Calculated properties

crystal  symmetry  system  method  remark  calculated smallest direct gap [eV]  experiment
ordered Ge0.2Si0.8C  P3m1, trigonal  using the SnSi4C5 cell parameters  HSE06@PBE  -  4.032  -
tetragonal perovskite barium titanate  -  +1% biaxial strain parallel to (001)  PBEsol+U  doubtful  2.177  unstrained BaTiO3 (P4mm): smallest direct gap 3.05 eV (298 K, optical absorption)
PdLi2H4  I4/mmm, tetragonal  -  HSE06@PBE  -  3.313  -
Ge2Y2Te5  P-3m1  -1.5% biaxial strain in the (0001) plane  DFT-PBE  -  0.981  -
AlYBN3  P3m1, trigonal  using the InAlBN3 cell parameters  DFT-PBEsol  -  2.406  -
WMo3Te8  Pmm2  -  r2SCAN+rVV10  -  0.992  -
AsInS2Te  Imm2, orthorhombic  -  DFT-PBE  -  0.268  -
GeZrO3  P4mm  -  AM05  -  2.255  -
Sn2LaNaO6  Fm-3m, cubic  at a pressure of 5 GPa  HSE06@PBE  -  3.858  -
ordered Sn0.75Ge0.25Se  Pm, monoclinic  -0.5% biaxial strain parallel to (001)  rev-vdW-DF2  -  0.792  -
WSSe  R3m, rhombohedral  at a pressure of 3 GPa  DFT (LDA)  -  1.852  WSSe (alloy, P63/mmc): optical gap 1.77 eV (1 layer, micro-photoluminescence peak)
GeCS4  I-4, tetragonal  -  DFT-r2SCAN  -  2.528  -
lithium scandium tetrafluoride (LiScF4)  R-3m, rhombohedral  -  rSCAN  -  6.472  -
Ti2PbCaO5S  Amm2, orthorhombic  at a pressure of 10 GPa  DFT-PBE  -  1.689  -
ordered W0.5Mo0.5O3  -  2D sheet, uniaxially strained by +0.5% along a shortest lattice vector  DFT-HSE06  -  3.485  -
ordered Mg0.5Zn0.5Cl2  P-4m2, tetragonal  uniaxial strain ε = +2% along [110]  DFT (LDA)  -  3.824  -
ordered In0.5Al0.5P  F-43m, cubic  -  PBE0  -  2.688  In0.5Al0.5P (alloy, F-43m): smallest direct gap 2.61 eV (film, 6e+17 carriers per cm³, p-type cladding layer in laser structure, photoreflectance)
BiSrS2F  P4/nmm, tetragonal  -  DFT-r2SCAN  -  1.073  optical gap 1.07 eV (at an unstated temperature, by optical absorption, on a powder)
SnGeSi6  P-42m  at 1.5 GPa  DFT-PBE  doubtful: the gap is so narrow that the bands may be crossed or inverted  0.110  -
ordered Na0.5Li0.5TaO3  R3, rhombohedral  -  optB88-vdW  -  3.299  -
4H-zinc selenide  -  -  PBE0@PBE  -  3.117  ZnSe (zincblende, F-43m): band gap 2.7 eV (298 K)
ordered Mg0.25Cd0.25Zn0.5S  P3m1, trigonal  -  DFT-PBEsol  -  1.611  -
Ti2La3N3O4  I-4m2, tetragonal  at a pressure of 12 GPa  PBEsol0  -  2.828  -
sulvanite-type copper tantalum sulfide  P-43m, cubic  -  DFT-HSE06  -  3.252  -
trigonal tellurium  P3221, trigonal  -  DFT-PBE  -  0.180  band gap 0.33 eV (298 K)
ordered LaTa0.5Nb0.5O4  P2, monoclinic  uniaxial strain ε = -1% along [001]  PBE0  -  6.034  -
SnZrHfS6  -  2D sheet, -1.2% in-plane biaxial strain  DFT-HSE06  -  2.093  -
TaLi2AsO6  P4/m, tetragonal  using the Li2TaNbO6 cell parameters  MS2  -  1.400  -
barium zinc tungstate (Ba2ZnWO6)  Fm-3m, cubic  uniaxial strain ε = +2.4% along [110]  HSE06@PBE  -  4.913  -
α-molybdenum ditelluride  -  -  DFT (LDA)  -  1.099  smallest direct gap 1.06 eV (spectroscopic ellipsometry)
HfSnSi2O8  I-4m2  -  DFT-PBEsol  -  2.415  -
CdPbSeTe  Pmm2, orthorhombic  -  DFT-PBE  -  1.332  -